Computed values

DFT (LDA) gives LaPt₄Ag (F4̄3m) a volume of 17.8 Å³/atom.
In the lab, TaO2 (I41/a) shows a volume of 11.31 Å³/atom (diffraction). MACE-MPA-0 (machine-learned potential) predicts that TaO₂ (I4₁/a) has a volume of 12.0 Å³/atom.